First-principles data

1. NaInZr₂O₆ [No. 123]: GGA-PBEsol ΔEf -2.42 eV atom⁻¹
2. 3C-SiC, uniaxially strained by -1.2% along [001]: GFN1-xTB (tight binding) direction-averaged hole mass mh (harmonic mean) 0.889 mₑ, strain energy per atom 1.237 meV atom⁻¹, applied uniaxial stress (σ > 0 for tension) -2.910 GPa [experiment: unstrained SiC (3C, F-43m): hole mass 0.45 m_e]
3. LiPbSi [No. 194]: DFT-LDA (remark: without LO-TO splitting) maximum zone-center phonon frequency (no LO-TO splitting) 325 1/cm
4. LaCo₅ [No. 66], uniaxially strained by -3.6% along [010]: CHGNet 0.3.0 (machine-learned potential) volume per atom 14.3 Å^3/atom [experiment: unstrained LaCo5 (P6/mmm): volume 14.96 Å³/atom (diffraction)]
5. HgCdSTe [No. 160]: SevenNet-0 (machine-learned potential) arithmetic mean of the Voigt and Reuss shear moduli 9.16 GPa, Hill-averaged Young's modulus 25.40 GPa, C11 49.07 GPa, C12 29.33 GPa, C13 29.74 GPa, C33 63.47 GPa
6. HfO₂ [No. 137]: GGA-PBE (remark: doubtful: it includes the strain energy of another functional's geometry) energy relative to the Pca21 phase 27.78 meV atom⁻¹
7. Rh₂O₃ [No. 167]: GGA-PBEsol calculated E_gap 0.58 eV [experiment: band gap 1.4 eV (I)]
8. WNbO₄ [No. 65]: GGA-PBE D_calc 8.093 g/cm3, nearest-neighbor distance averaged over all atoms 2.009 Å, a 7.041 Å, b lattice parameter 7.099 Å, length of lattice vector c 2.797 Å, mean distance between the niobium site and the 6 closest atoms 2.075 Å